| Crystal | Space group | experiment | Functional | Mean atomic volume [A^3/atom] |
|---|---|---|---|---|
| post-perovskite MgGeO3 | Cmcm | MgGeO3 (C2/c): volume = 10.88 Å³/atom (293 K, diffraction) | rigid-ion Morse (force field) | 9.4 |
| Ga₂Al₂B₂AsP₅ | C2 | - | PET-OMAD-S (machine-learned potential) | 17.4 |
| Ti₃Fe₂Zn | P4/mmm | - | PET-OMat-S (machine-learned potential) | 13.8 |
| VW₃ | Immm | - | GGA-PBEsol | 15.0 |
| Gd₃Ni₃Al₂Ga | Amm2 | - | GGA-PBEsol | 17.7 |
| PbSbO₂I | Cmcm | - | r²SCAN | 22.2 |
| CsKNa2Se2 | P4mm | - | HSE | 31.8 |
| ZrHf₄Co | P4/mmm | - | SevenNet-0 (machine-learned potential) | 20.3 |
| CaAuZn₃ | I4mm | - | GGA-PBEsol | 18.8 |
| Sc₂CuC₂ | C2/m | - | GGA-PBEsol | 13.3 |
| CaZnW₂O₈ | I4̄ | - | HSE | 12.1 |
| Rh₄Ni₃Sn | I4/mmm | - | GGA-PBEsol | 13.1 |
| Nb₄InB₂P | P6̄m2 | - | r²SCAN | 15.4 |
| CaLa₂Au₆ | P6/mmm | - | GGA-PBEsol | 22.8 |
| La₂Ir₂Al₂Ga | C2/m | - | optB88-vdW | 21.3 |
| Ca₃MgSO₃ | Amm2 | - | GGA-PBEsol | 14.7 |
| BaSrZn₂O₄ | Amm2 | - | optB88-vdW | 14.9 |
| zirconium titanate (ZrTiO₄) | P4̄2₁m | - | rigid-ion Morse (force field) | 11.6 |
| Ag2GeS2Te | Imm2 | - | HSE | 25.6 |
| CaHgGe | P4/nmm | - | GGA-PBEsol | 23.4 |
| Zr₃Fe | P4/mmm | Zr3Fe (Cmcm): volume = 20.09 Å³/atom (diffraction) | GGA-PBEsol | 18.6 |
| Cu₅Co₃Ni₆ | Cm | - | r²SCAN | 10.9 |
| B2 PtAl | Pm3̄m | - | r²SCAN | 14.4 |
| Zn₂SiSe₄ | I4̄2d | - | r²SCAN | 23.3 |
| Mn5Fe | P-6m2 | - | GGA-PBEsol | 10.3 |
| Cr2Pd3Pt3 | Fmmm | - | DFT-LDA | 13.8 |
| Pb₃SnS₄ | C2/m | - | PET-MAD-S 1.6 (machine-learned potential) | 26.3 |
| Ni3Cu | R-3m | - | MEAM (force field) | 11.1 |
| KLiMgO₂ | C2/m | - | GGA-PBEsol | 12.9 |
| Ba2InGaBi2 | Pm | - | GGA-PBEsol | 34.3 |
| Zr₆AlGa₂N₃ | C2/m | - | r2SCAN+D3(BJ) | 16.0 |
| SnSCNF | Pnma | - | rev-vdW-DF2 | 19.5 |